compound & symmetry & system & functional & calculated band-gap energy [eV] & experiment \\
\hline
B3 BeSe & - & at 12 GPa & GW (G0W0 from PBE) & 3.4 & BeSe (adamantine, F-43m) at ambient pressure: band gap = 4.3 eV (300 K) \\
double perovskite Ba2O6WZn & - & at 2 GPa & HSE06@PBE & 4.9 & - \\
cubic ILi & - & - & HSE06 & 5.1 & band gap = 6.1 eV (NaCl structure) \\
MgCdZnS3 (magnesium cadmium zinc sulfide) & P3m1, trigonal & - & PBE & 1.8 & - \\
CaZn2Sb2 & P-3m1 & -1.5% biaxial strain in the (0001) plane, other dimensions held & PBE & 0.0 & unstrained CaZn2Sb2 (P-3m1): band gap = 0.26 eV (polycrystal, thermal gap from the Seebeck maximum) \\
tetragonal H2Ti & - & - & revPBE & 0.0 & H2Ti (phase not stated): band gap = 0 eV (a metal, no gap) \\
ordered Ge0.75Si0.25 & P-4m2, tetragonal & +4.5% uniaxial strain along [001], other dimensions held & MS2 & 0.4 & - \\
GeMoSi & I4mm, tetragonal & - & LDA & 0.0 & - \\